When the (142) surface plane of AlAsGe2 (Pmn21) is calculated with DFT (r2SCAN) (remark: may be polar), the surface energy is 1.01 J/m².
We ran r2SCAN+rVV10 on Ca2O4Sn (Pbam) and found that its volume is 12.9 Å³ per atom. In experiments on Ca2O4Sn (Pbam), the volume is 13.02 Å³/atom (diffraction).
When MoO4W (Cmmm) (temperature: 300, mass of: Mo, mass: 45.0) is calculated with Boltzmann equation in r2SCAN+U, with Mo's mass set to 45 (remark: without scattering by spins), the lattice thermal conductivity along b at 300 K by the Boltzmann equation in r2SCAN+U, with one element's mass changed is 28.35 W/(m K) and the lattice thermal conductivity along c at 300 K by the Boltzmann equation in r2SCAN+U, with one element's mass changed is 64.84 W/(m K).
When Cu3Na2O12Se4 (P-1) is calculated with r2SCAN+U, the bulk modulus is 20 GPa.
We ran r2SCAN+rVV10 on MgTe (P6422) and found that its largest coupling of a longitudinal thickness vibration is 0.0 %, its largest longitudinal piezoelectric strain coefficient is 0.0 pC/N, its largest longitudinal piezoelectric stress coefficient is 0.00 C/m², its largest transverse coefficient e31,f of a clamped film is 0.55 C/m², its largest longitudinal piezoelectric voltage coefficient is 0.0 mV m/N and its hydrostatic piezoelectric coefficient is 0.0 pC/N.
When GeLi2Se2 (P21/m) is calculated with r2SCAN+rVV10, the magnetic moment is 0.00 μB per atom.
When the (11-1) surface of Ca4HfTi3Si4O20 (P-1) is calculated with DFT (r2SCAN), the surface energy is 0.82 J/m².
When Ti2CH2 (P-3m1) is calculated with phonons alone in r2SCAN, at 300 K, the mean free path of electrons at 300 K in r2SCAN, with any correction for spin-orbit coupling is 17.2 nm and the phonon-limited resistivity at 300 K in r2SCAN, with any correction for spin-orbit coupling is 12.95 μΩ cm.
We ran Boltzmann equation in the hybrid HSE06 on AlBe4CuO6 (R-3m) (temperature: 300) and found that its mean lattice thermal conductivity at 300 K by the Boltzmann equation in HSE06 is 99.64 W/(m K), its lattice thermal conductivity in its worst direction at 300 K by the Boltzmann equation in HSE06 is 44.07 W/(m K), its ratio of the best direction's lattice thermal conductivity to the worst's at 300 K by the Boltzmann equation in HSE06 is 2.89, its mean width of the phonons, as a share of their frequency, at 300 K by the Boltzmann equation in HSE06 is 0.31 % and its share of the lattice thermal conductivity that is tunnelling between modes at 300 K by the Boltzmann equation in HSE06 is 0.33 %.
When Bi2Ca2Cd (Pm) is calculated with DFT (r2SCAN), the density is 6.49 g/cm³, the energy above competing phases is 17 meV/atom and the cohesive energy is 2.76 eV/atom.
When Al2B2Ba2FLaO11Ti (Amm2) is calculated with a learned potential, harmonic, on a structure that the potential relaxed and DFT didn't, the lowest optical phonon at Γ (negative if imaginary) by a learned potential is -51 cm⁻¹, the highest phonon at Γ without the LO shift by a learned potential is 1454 cm⁻¹, the lowest phonon among the waves that double the cell (negative if imaginary) by a learned potential is -123 cm⁻¹, the most imaginary phonon (negative, or 0 if there is none) by a learned potential is -123 cm⁻¹ and the top of the phonon spectrum by a learned potential is 1468 cm⁻¹.
When Ca2Hf3O8 (C2/m) is calculated with PBE0, the volume is 14.2 Å³ per atom.
We ran hybrid DFT (HSE06) on GaLaO5Sn (Pbam) and found that its computed band gap is 4.36 eV.
When B6GdMgRu (P2/m) is calculated with DFT (r2SCAN), the free path beyond which half of the heat is carried at 300 K by the Boltzmann equation in r2SCAN is 118.5 nm, the share of the heat-carrying phonons' scattering that is by four-phonon collisions at 300 K by the Boltzmann equation in r2SCAN is 2.0 % and the rise in the lattice thermal conductivity in r2SCAN at 300 K with one isotope of each element is 10.8 %.
When TiOF (P4/mmm) is calculated with r2SCAN, from the optical spectrum, the plasma energy of the free electrons is 4.86 eV.
When MoSb2 (C2/m) is calculated with r2SCAN+rVV10, the density is 8.85 g/cm³, the cohesive energy is 3.88 eV/atom and the states at Fermi level is 0.311 per eV per atom.